- TiBrCl (P4/nmm), (100)-oriented surface, 11.0 Å thick film: DFT (LDA) magnetic moment per atom 0.67 μB/atom
- cubic Laves phase EuAl2, neutral antisite Al on the Eu sublattice, aluminum-rich, 24 atoms/cell: DFT (PBEsol) E_f 0.42 eV
- ordered Ga0.375Al0.625As (Cm): DFT (r2SCAN) ρ 4.289 g cm⁻³, average distance from each atom to its closest neighbor 2.455 Å, lattice parameter a 13.90 Å, unit cell dimension b 8.024 Å, c-axis lattice parameter 6.949 Å, lattice angle β of the conventional cell 109.5 degrees
- A15 Ti3Ir, neutral antisite Ti on the Ir sublattice, titanium-rich, 32 atoms/cell: LAK (remark: doubtful: it includes the strain energy of another functional's geometry) E_f 1.28 eV
- GaAl5P4Sb2 (Cm), Mg dopant on an Al site (site 3 of 5), 20% Mg-doped: HSEsol calculated E_LUMO − E_HOMO 0.000 eV
- CdHgSeTe (R3m): rSCAN calculated E_LUMO − E_HOMO 0.000 eV
- 2H-gold, (0001)-oriented surface, 12.0 Å thick film: rSCAN (remark: doubtful: it includes the strain energy of another functional's geometry) surface energy 0.77 J/m^2; vs measured: Au (Fm-3m): mean surface energy = 1.41 J/m² (at melting point, in vacuum, zero creep)
- intermetallic AuCu2Al (Pmmm), (110)-oriented surface, 8.8 Å thick film: revPBE (remark: doubtful: it includes the strain energy of another functional's geometry) surface energy 0.67 J/m^2
- rhombohedral YOF (R-3m), (0001) surface, 12.5 Å film: revPBE calculated E_g 4.79 eV; vs measured: bulk YOF (R-3m): band gap = 7.2 eV (powder)
- ordered Cd0.25Zn0.75O (Cm), (010)-oriented surface, 5.0 Å thick film: DFT (PBEsol) surface energy 0.94 J/m^2
- Ge2HfSi3N8 (Pm): DFT (PBEsol) (remark: doubtful) hole effective mass (harmonic mean over directions) 1.381 mₑ
- Y2AlSi2 (yttrium aluminum silicide) (Immm), (100)-oriented surface, 12.2 Å thick film: DFT (PBEsol) N(E) within ~0.2 eV of E_F 0.596 states/eV per atom
- Ge3SiO8 (C2), neutral Ge vacancy (site 2 of 2), 24-atom cell, from the pure elements: PBEsol+D3(BJ) E_f 8.15 eV
- titanium(IV) oxide(B) (C2/m), (001)-oriented surface, 6.3 Å thick film: DFT (PBEsol) electron affinity 4.48 eV; vs measured: TiO2 (phase not stated): electron affinity = 4.1 eV
- HfTi2N2O (I4mm), neutral antisite Ti on the Hf sublattice, 30-atom simulation cell, with respect to the elemental phases: PET-OMat-S (machine-learned potential) E_f -0.10 eV
- Ta3GeSi5 (C2): PET-MAD-S 1.6 (machine-learned potential) enthalpy of formation -0.41 eV/atom